First-principles data

When ordered MgSe$_{0.5}$Te$_{0.5}$ [#156] ((0001) biaxial strain, ε = -0.5%) is calculated with CHGNet 0.3.0 (machine-learned potential), the atomic volume is 30.4 Å3/atom. We ran LDA on RhPd [#166] and found that its atomic volume is 13.7 Å3/atom. When CsNa2RhCl6 [R-3, #148] is calculated with r²SCAN, the atomic volume is 31.0 Å3/atom. We ran LDA on BaZn$_2$AlSn [#107] and found that its atomic volume is 22.3 Å3/atom. We ran LDA on Pd$_4$Pt$_2$Ge$_3$ [#38] and found that its atomic volume is 14.7 Å3/atom. We ran r2SCAN-L on ordered Cd$_{0.5}$Mg$_{0.5}$S [#31] (-2.4% [001] uniaxial strain) and found that its atomic volume is 23.7 Å3/atom. We ran PET-OMat-S (machine-learned potential) on Mo$_2$RhNi [#139] and found that its atomic volume is 14.0 Å3/atom. When orthorhombic perovskite lanthanum gallate ((001) biaxial strain, ε = +1.5%) is calculated with r²SCAN, the atomic volume is 12.0 Å3/atom. In the lab, unstrained LaGaO3 (Pnma) shows a volume of 11.78 Å³/atom (diffraction).